Computed values

When AlB2P3 (space group P-6m2) is calculated with DFT (LDA), the density of states within about 0.4 eV of the Fermi level is 0.239 states/eV per atom.
When YScAl2As4 (space group R-3m) is calculated with WC, the density of states within about 0.4 eV of the Fermi level is 0.285 states/eV per atom.
We ran LAK on AuNi2 (space group I4/mmm) (ferromagnetic configuration) and found that its density of states within about 0.4 eV of the Fermi level is 0.790 states/eV per atom, its spin polarisation near the Fermi level is -64.77 % and its largest spin moment on one atom is 0.751 μB.
We ran revPBE on LiMg14Sn (space group Amm2) and found that its density of states within about 0.4 eV of the Fermi level is 0.383 states/eV per atom.
When Cr2WHfN4 (space group P3m1) is calculated with DFT-r2SCAN (remark: doubtful), the density of states within about 0.4 eV of the Fermi level is 0.542 states/eV per atom.
Measurements on unstrained YCo3 (R-3m) find an ordered moment of 0.55 μB (single crystal, for Co, polarised neutron diffraction). We ran DFT-PBEsol on YCo3 (space group R-3m) ((0001) plane strained biaxially by -0.8%) and found that its density of states within about 0.4 eV of the Fermi level is 1.346 states/eV per atom, its spin polarisation near the Fermi level is -52.63 %, its largest spin moment on one atom is 1.362 μB, its energy relative to the unstrained cell is 1.208 meV/atom and its mean in-plane stress, positive in tension is -1.792 GPa.
We ran DFT-r2SCAN on WMoAl10 (space group P312) (pressurized to 12 GPa) and found that its density of states within about 0.4 eV of the Fermi level is 0.154 states/eV per atom.
We ran LAK on Au2In6Sn (space group P-3m1) (P-3m1-ordered, unlike-pair fraction 17%) (remark: doubtful) and found that its density of states within about 0.4 eV of the Fermi level is 0.296 states/eV per atom.
When titanium aluminum carbide 312 MAX phase (+3% strain along [11-20], no Poisson relaxation) is calculated with DFT (LDA), the density of states within about 0.4 eV of the Fermi level is 0.334 states/eV per atom.
Experiment gives Mn3AlC (perovskite type, Pm-3m) an ordered moment of 1.25 μB (for Mn). When Mn3AlC (space group Pm-3m) (ferromagnetic configuration) is calculated with DFT-PBEsol, the density of states within about 0.4 eV of the Fermi level is 0.850 states/eV per atom, the spin polarisation near the Fermi level is -26.17 % and the largest spin moment on one atom is 1.277 μB.
When Lu2Ru3Si5 (space group Ibam) (on the lattice of Lu2Co3Si5) is calculated with DFT-PBE, the density of states within about 0.4 eV of the Fermi level is 0.324 states/eV per atom.
When YCo3AlSi (space group P6_3/mmc) is calculated with DFT-PBEsol (remark: doubtful), the density of states within about 0.4 eV of the Fermi level is 0.815 states/eV per atom.
We ran DFT-r2SCAN on Au3Cu5Sn8 (space group P-3m1) and found that its density of states within about 0.4 eV of the Fermi level is 0.328 states/eV per atom.
When HfMo2N3 (space group P6_3/mmc) ((11-20) plane strained biaxially by +3%) is calculated with DFT-PBEsol, the density of states within about 0.4 eV of the Fermi level is 0.355 states/eV per atom, the energy relative to the unstrained cell is 39.01 meV/atom and the mean in-plane stress, positive in tension is 19.83 GPa.
We ran DFT-PBE on MoReSn2S8 (space group Pmm2) (+1% uniaxial strain along [001], other dimensions held) and found that its density of states within about 0.4 eV of the Fermi level is 0.339 states/eV per atom.
We ran DFT (LDA) on HfTiTaN3 (space group P-3m1) ((0001) plane strained biaxially by +0.75%) and found that its density of states within about 0.4 eV of the Fermi level is 0.382 states/eV per atom and its mean in-plane stress, positive in tension is 3.636 GPa.
When FeCoB2 (space group Cc) is calculated with DFT-PBE, the density of states within about 0.4 eV of the Fermi level is 0.720 states/eV per atom, the spin polarisation near the Fermi level is -50.89 %, the largest spin moment on one atom is 1.016 μB and the energy relative to the P21/m order is 6.001 meV/atom.
When Re2MoO9 (space group Cmmm) (pressurized to 9 GPa) is calculated with DFT (LDA) (remark: doubtful), the density of states within about 0.4 eV of the Fermi level is 0.288 states/eV per atom.
When AlSb (aluminum antimonide) (space group Cmcm) is calculated with DFT-PBEsol, the density of states within about 0.4 eV of the Fermi level is 0.324 states/eV per atom.
We ran rev-vdW-DF2 on Mn5Si3 (space group P63/mcm) and found that its density of states within about 0.4 eV of the Fermi level is 1.127 states/eV per atom.
When RuCo2PdSi8 (space group Pmmm) is calculated with DFT-PBE, the density of states within about 0.4 eV of the Fermi level is 0.339 states/eV per atom.
We ran DFT-r2SCAN on Fe7Sn4 (space group P-6m2) and found that its density of states within about 0.4 eV of the Fermi level is 0.649 states/eV per atom, its spin polarisation near the Fermi level is -57.77 % and its largest spin moment on one atom is 2.838 μB.
When FeZnTe2 (space group P-4m2) (+3.6% strain along [110], no Poisson relaxation) is calculated with rev-vdW-DF2 (remark: doubtful), the density of states within about 0.4 eV of the Fermi level is 0.802 states/eV per atom.
We ran rev-vdW-DF2 on In3Al3N4Sb2 (space group P3m1) and found that its density of states within about 0.4 eV of the Fermi level is 0.201 states/eV per atom.
When Mo7CrN8 (space group Cm) ((001) plane strained biaxially by -0.5%) is calculated with DFT-PBE, the density of states within about 0.4 eV of the Fermi level is 0.445 states/eV per atom, the energy relative to the unstrained cell is 0.819 meV/atom and the mean in-plane stress, positive in tension is -2.664 GPa.
When ZrNiSi2 (space group Pmma) (cell parameters taken from ZrTiSi2) is calculated with DFT-PBEsol, the density of states within about 0.4 eV of the Fermi level is 0.442 states/eV per atom.
We ran DFT-r2SCAN on Na9Ga4 (space group Cmcm) (cell parameters taken from Na9Sn4) and found that its density of states within about 0.4 eV of the Fermi level is 0.433 states/eV per atom.
When Hf2NbTiO8 (space group P-4m2) is calculated with DFT-PBEsol (remark: doubtful), the density of states within about 0.4 eV of the Fermi level is 0.307 states/eV per atom, the spin polarisation near the Fermi level is 39.36 % and the largest spin moment on one atom is 0.376 μB.
We ran DFT (LDA) on GeS2 (space group Pa-3) and found that its density of states within about 0.4 eV of the Fermi level is 0.405 states/eV per atom and its energy relative to the I-42d structure is 276.8 meV/atom.
We ran r2SCAN+rVV10 on HfMn (space group P-6m2) and found that its density of states within about 0.4 eV of the Fermi level is 0.780 states/eV per atom and its largest spin moment on one atom is 3.515 μB.
When Si7C6Ge (space group R3m) (at 6 GPa) is calculated with r2SCAN+rVV10, the density of states within about 0.4 eV of the Fermi level is 0.110 states/eV per atom.
When Ba4BiSb (space group Cmmm) is calculated with DFT-PBEsol, the density of states within about 0.4 eV of the Fermi level is 0.554 states/eV per atom and the energy relative to the I4mm order is 0.128 meV/atom.